First-principles data

* AuAgZn₂ [Fm3̄m], +2.4% biaxial strain in the (001) plane: BLYP density of states within about 0.2 eV of the Fermi energy 0.272 states/eV per atom, mean magnitude of the group velocity on the Fermi surface 13.45 10⁵ m/s, half-trace of the in-plane stress tensor (compression negative) 0.217 GPa
* tantalum nitride [Fm3̄m], on the lattice of VN: DFT-PBEsol density of states within about 0.2 eV of the Fermi energy 0.309 states/eV per atom, mean magnitude of the group velocity on the Fermi surface 12.04 10⁵ m/s
* tungsten: r²SCAN+rVV10 density of states within about 0.2 eV of the Fermi energy 0.387 states/eV per atom, mean magnitude of the group velocity on the Fermi surface 8.771 10⁵ m/s, Drude plasma energy ħω_p averaged over directions 7.686 eV, orientationally averaged ρλ figure of merit 8.601 10⁻¹⁶ Ω m² [experiment: plasma energy = 6.2 eV (295 K, Drude fit); W (Im-3m): product of resistivity and mean free path = 10.1 10⁻¹⁶ Ω m² (film, by Fuchs' model, Fuchs-Sondheimer fit of resistivity against thickness)]
* LiMoSe₂ [R3̄m]: DFT-r2SCAN density of states within about 0.2 eV of the Fermi energy 0.760 states/eV per atom, mean magnitude of the group velocity on the Fermi surface 3.172 10⁵ m/s
* Ru₃NiCuAl₃ [Amm2], +1% biaxial strain in the (001) plane, other dimensions held: DFT-PBEsol density of states within about 0.2 eV of the Fermi energy 0.961 states/eV per atom, strain energy 3.981 meV/atom, half-trace of the in-plane stress tensor (compression negative) 4.785 GPa
* TiNb₄C₂N₃ [R3m]: DFT-PBE density of states within about 0.2 eV of the Fermi energy 0.423 states/eV per atom
* LiMg2Pd [Fm-3m]: rSCAN density of states within about 0.2 eV of the Fermi energy 0.376 states/eV per atom, mean magnitude of the group velocity on the Fermi surface 8.865 10⁵ m/s
* RuPdZn₂ [Pmm2]: DFT (LDA) density of states within about 0.2 eV of the Fermi energy 0.706 states/eV per atom, mean magnitude of the group velocity on the Fermi surface 3.692 10⁵ m/s, polycrystalline shear modulus in the Voigt-Reuss-Hill approximation 73.75 GPa, VRH-averaged elastic modulus E 197.2 GPa, VRH Poisson's ratio 0.337, longitudinal wave velocity of the polycrystalline aggregate 5.343 km s⁻¹
* TiTaVSi6 [P2], -3% biaxial strain in the (001) plane: DFT-r2SCAN density of states within about 0.2 eV of the Fermi energy 0.249 states/eV per atom, strain energy 38.12 meV/atom, half-trace of the in-plane stress tensor (compression negative) -15.56 GPa
* SnPtSe₄ [P3̄m1], on the lattice of SnPtS4: DFT-PBE density of states within about 0.2 eV of the Fermi energy 0.197 states/eV per atom
* L12 MgAg₃ [Pm3̄m]: DFT-PBEsol density of states within about 0.2 eV of the Fermi energy 0.283 states/eV per atom, mean magnitude of the group velocity on the Fermi surface 12.68 10⁵ m/s
* NbWSi₄ [C2/m], +2.25% biaxial strain in the (100) plane, other dimensions held: DFT-PBE density of states within about 0.2 eV of the Fermi energy 0.274 states/eV per atom, strain energy 18.97 meV/atom, half-trace of the in-plane stress tensor (compression negative) 9.239 GPa